DFT results

Rb2KBiBr6 in Fm-3m
functional: hybrid DFT (HSE06)
calculated bandgap energy: 4.29 eV

GeI₂La₂ in P-3m1
functional: hybrid DFT (HSE06)
calculated bandgap energy: 0.65 eV

Ba-Mg-Tl compound BaMgTl₃ in I-4m2
functional: DFT (PBEsol)
calculated bandgap energy: 0.00 eV

potassium niobium tungsten oxide KNbWO₆ in R3m
functional: DFT (r2SCAN)
calculated bandgap energy: 2.48 eV

lead hafnate in Ima2
functional: DFT (r2SCAN)
calculated bandgap energy: 3.32 eV
experiment: PbHfO3 (perovskite, Pbam): band gap 3.4 eV (optical measurement)

sodium nickel phosphide Na₂NiP₂ in Cmcm
functional: hybrid DFT (HSE06)
calculated bandgap energy: 1.02 eV

Ba2(NO2)(OH)3 in Amm2
functional: HSE06+D3
calculated bandgap energy: 4.49 eV

Br₄CeCl₂Li₂ in C2/m
functional: r2SCAN+rVV10
calculated bandgap energy: 1.45 eV